Calculated properties

crystal  space group  system  method  bulk modulus B$_{0}$ [GPa]  experimental value
wurtzite CdSe  P63mc  -  PBEsol  52  bulk modulus = 53.4 GPa
CuInSeS  Pm, #6  m/n superlattice, m = 2, n = 2  PET-MAD-S 1.6 (machine-learned potential)  64  -
Ta3Pt  Pm-3n  -  PET-MAD-S 1.6 (machine-learned potential)  182  -
Zr$_{2}$Fe$_{7}$  C2/m, #12  -  PET-OMat-S (machine-learned potential)  151  -
Nb5RuSiGe  Pmm2  1 + 1 superlattice  MACE-MPA-0 (machine-learned potential)  203  -
CaYPd4Si2P2  Pmn21  2 + 2 superlattice  SevenNet-l3i5 (machine-learned potential)  125  -
Cd$_{2}$Mg$_{4}$S$_{2}$Te$_{3}$Se  Cm, #8  -  PET-OMAD-S (machine-learned potential)  43  -
Pd$_{2}$Pt$_{2}$NiCu$_{3}$  P4mm, #99  m/n superlattice, m = 1, n = 1  EAM (force field)  164  -
ordered Al$_{0.5}$Ga$_{0.5}$N  P3m1, #156  m/n superlattice, m = 3, n = 3  PET-MAD-S 1.6 (machine-learned potential)  193  -
Co$_{3}$Pt  I4/mmm, #139  -  EAM (force field)  195  -
MnMoCo$_{2}$Ni$_{4}$  P4/mmm, #123  m/n superlattice, m = 1, n = 1  PET-OMat-S (machine-learned potential)  189  -
MoWPt4  Pmmn  2 + 2 superlattice  PET-MAD-S 1.6 (machine-learned potential)  257  -
ordered Cd$_{0.5}$Hg$_{0.5}$Te  P3m1, #156  m/n superlattice, m = 2, n = 2  r²SCAN  40  -
CaPd$_{2}$SnSi  I4mm, #107  -  MACE-MPA-0 (machine-learned potential)  79  -
Co2PtCu3  Amm2  -  EAM (force field)  162  -
Sc3Pt2  P-3m1  -  PET-MAD-S 1.6 (machine-learned potential)  108  -